compound & space group & case & theory & remark & result & observed \\
\hline
antiperovskite PtMn₃N & #221 & - & r²SCAN & not the ground state & density of states within about 0.2 eV of the Fermi level 0.478 states/eV per atom; spin polarisation near the Fermi level -43.90 %; largest spin moment on one atom 3.402 μB & - \\
NbO (niobium(II) oxide) & #221 & under uniaxial strain of +1% in the [111] direction & r²SCAN & - & volume 12.6 Å³ per atom & unstrained NbO (Pm-3m): volume 12.44 Å³/atom (diffraction) \\
FePtNi10 & C2/m & -2.4% uniaxial strain along [010], other dimensions held & r²SCAN & - & lowest optical phonon at the zone centre (negative if imaginary) 111.1 cm⁻¹ & - \\
Nb₂SrBa₃O₉ & #164 & - & r2SCAN+rVV10 & - & energy of formation -3.24 eV per atom & - \\
ZnCd₆S₇ & #160 & - & GGA-PBEsol & - & lattice constant a 4.066 Å; lattice constant c 70.10 Å; density 4.787 g/cm³; mean distance to the nearest neighbour 2.477 Å & - \\
γ′-gallium monoselenide & #166 & external pressure of 3 GPa & HSE06+D3 & - & volume 22.9 Å³ per atom & GaSe (P63/mmc) at ambient pressure: volume 24.24 Å³/atom (diffraction) \\
Ca₄Po₃Te & #221 & - & PET-MAD-S 1.6 (machine-learned potential) & - & volume 34.1 Å³ per atom & - \\
RhNaRb₂I₄Br₂ & #12 & external pressure of 4 GPa & GGA-PBEsol & - & volume 29.4 Å³ per atom & - \\
Zr₂Si (dizirconium silicide) & #140 & - & GGA-PBEsol & - & elastic constant C33 252.9 GPa; elastic constant C44 115.9 GPa; Poisson's ratio (Hill average) 0.218; longitudinal speed of sound in a polycrystal 6.476 km/s; transverse speed of sound in a polycrystal 3.890 km/s; elastic Debye temperature 481.1 K & - \\
ScGaAl2N4 & P3m1 & +0.5% uniaxial strain along [0001] & r²SCAN & - & lattice constant a 3.211 Å; lattice constant c 10.44 Å; density 4.003 g/cm³; mean distance to the nearest neighbour 1.933 Å; shortest distance from Al to its first shell of neighbours 1.901 Å; longest distance from Al to its first shell of neighbours 1.940 Å & - \\
AlZn₂AgSeS₃ & #8 & - & GGA-PBEsol & - & longitudinal speed of sound in a polycrystal 4.965 km/s; transverse speed of sound in a polycrystal 2.463 km/s; elastic Debye temperature 299.7 K & - \\
delafossite CoPdO₂ & - & under biaxial strain of +1.6% in the (101̄0) plane, other dimensions fixed & PET-OMat-S (machine-learned potential) & - & lowest optical phonon at the zone centre (negative if imaginary) 152.7 cm⁻¹ & - \\
CuBaGe₃ & #107 & - & HSE12 & - & density of states within about 0.2 eV of the Fermi level 0.153 states/eV per atom & - \\
Hf2W3 & R-3m & on the lattice of Ti2W3 & AM05 & - & density of states within about 0.2 eV of the Fermi level 0.820 states/eV per atom & - \\
Zn₃HgCdSe₅ & #160 & - & PET-OMAD-S (machine-learned potential) & - & lowest optical phonon at the zone centre (negative if imaginary) 22.71 cm⁻¹; mean lattice thermal conductivity at 300 K 1.625 W/(m K); lattice thermal conductivity across the c axis at 300 K 2.138 W/(m K); mean lattice thermal conductivity at 300 K with a single isotope of each element 1.657 W/(m K) & - \\
Ca2LaNbO6 & R-3 & - & r²SCAN & - & hole mass (harmonic mean over directions) 2.925 m_e & - \\
PtSnO₄ & #10 & - & HSE03 & - & computed smallest direct gap 1.274 eV & - \\
Ta2Nb2Mo3Pt & Pmmm & - & LDA & - & density of states within about 0.4 eV of the Fermi level 0.700 states/eV per atom & - \\
Mo₃V & #71 & - & HSE06 & - & volume 14.8 Å³ per atom & - \\
Ca₄PBiO & #107 & - & rSCAN & - & computed band gap 1.41 eV & - \\
gamma''-Ni₃Nb & #139 & - & LDA & - & density of states within about 0.2 eV of the Fermi level 0.408 states/eV per atom; mean Fermi velocity 4.138 10⁵ m/s & - \\
delafossite CuAlO2 & R-3m & +2% uniaxial strain along [0001], other dimensions held & PBEsol+DMFT & - & largest lasting moment of a d shell in the paramagnet 0.006 μB; largest instantaneous moment of a d shell 0.352 μB & - \\
Zr₂MgSi & #123 & - & HSE06 & - & energy of formation -0.29 eV per atom & - \\
Mo₂HfTi₂ & #166 & - & GGA-PBEsol & - & lowest optical phonon at the zone centre (negative if imaginary) 133.4 cm⁻¹; resistivity from phonons at 300 K (in the basal plane) 69.59 μΩ cm; resistivity from phonons at 300 K (along c) 34.47 μΩ cm; electron-phonon coupling constant λ 0.829; electrons' mean free path at 300 K 2.096 nm & - \\